DFT results

formula, space group, system, method, remark, result, measured
alpha-cristobalite silicon dioxide, -, +0.75% biaxial strain in the (001) plane, non-SCC DFTB (tight binding), -, E(ε) − E(0) 0.333 meV atom⁻¹; mean biaxial stress (tension positive) 0.524 GPa, -
Ga₃Se₂S, -, atomically thin sheet, DFT (LDA), doubtful, IP 6.05 eV, -
rock-salt MgS, Fm-3m, -2% biaxial strain in the (001) plane, DFT-PBEsol, -, effective mass of electrons 0.35 m₀, -
RuNi2Cu, Cmmm, -, MACE-MPA-0 (machine-learned potential), -, Hill-averaged shear modulus GH 95.82 GPa; polycrystalline Young's modulus (Hill) 249.4 GPa; Hill-averaged Poisson ratio 0.302; polycrystalline longitudinal sound velocity 5.901 km/s; isotropic aggregate VS 3.145 km/s; Debye temperature ΘD from the average sound velocity 455.8 K, -
zinc-blende boron arsenide, -, -, r2SCAN+rVV10, -, effective mass of electrons 0.28 m₀, -
8H-silicon carbide, "P6₃mc, No. 186", "+1.6% biaxial strain in the (0001) plane, other dimensions held", PBE+D3, -, calculated band-gap energy 1.70 eV, "unstrained SiC (8H, P63mc): band gap = 2.86 eV (indirect, exciton gap)"
AuIn, "Cmmm, No. 65", -, CHGNet 0.3.0 (machine-learned potential), doubtful: it relaxed to a cell whose proportions differ from the given one's by over 8%, average volume per atom 23.1 Å³ per atom, -
GeS (germanium monosulfide), -, "atomically thin sheet, +0.75% biaxial strain in its plane", PBE+D3(BJ), -, CBM depth below vacuum 3.26 eV, -
WC-type MoN, P-6m2, -1.5% biaxial strain in the (0001) plane, DFT-PBE, -, average volume per atom 10.1 Å³ per atom, unstrained MoN (P63mc): volume = 10.01 Å³/atom (diffraction)
ordered Ge₀.₇₅Si₀.₂₅O₂, "C2/m, No. 12", +2% uniaxial strain along [001], DFT (r2SCAN), -, "calculated direct gap Eg,dir 3.077 eV", -
MgSiO₃ (magnesium metasilicate), "Cm, No. 8", -, DFT-PBE, -, cell parameter a 13.26 Å; length of lattice vector b 2.813 Å; lattice constant c 5.854 Å; density 3.120 g/cm3; mean NN distance 1.751 Å; lattice angle β of the conventional cell 101.8 °, MgSiO3 (phase not stated): density = 3.19 g/cm³ (monoclinic)
ScTeCl, -, "atomically thin sheet, +3.6% uniaxial strain in its plane, at right angles to a shortest lattice vector", DFT-PBE, -, CBM depth below vacuum 4.81 eV, -